Calculated properties

## MgCd3SeTe3 (P3m1, no. 156), -1.5% uniaxial strain along [11-20]
PET-MAD-S 1.6 (machine-learned potential) results
volume: 33.1 Å^3/atom

## Ba4RhAsBrCl (P2/m, no. 10), -1% uniaxial strain along [010]
SevenNet-0 (machine-learned potential) results
volume: 36.6 Å^3/atom

## Cd4STe3 (Amm2)
B1WC results
volume: 31.4 Å^3/atom

## brownmillerite Sr2In2O5, +1.2% biaxial strain in the (100) plane
MACE-MPA-0 (machine-learned potential) results
volume: 16.4 Å^3/atom
lab value: unstrained Sr2In2O5 (Ima2): volume 15.46 Å³/atom (diffraction)

## Ti3NbGa2N2 (P3m1, no. 156)
SevenNet-0 (machine-learned potential) results
volume: 13.5 Å^3/atom

## Ga2Al2B3As7 (I-4m2, no. 119)
DFT (LDA) results
volume: 18.1 Å^3/atom

## BaRh (P6_3/mmc, no. 194)
DFT (r2SCAN) results
volume: 29.9 Å^3/atom

## Al2PSb (P-4m2)
DFT (r2SCAN) results
volume: 24.7 Å^3/atom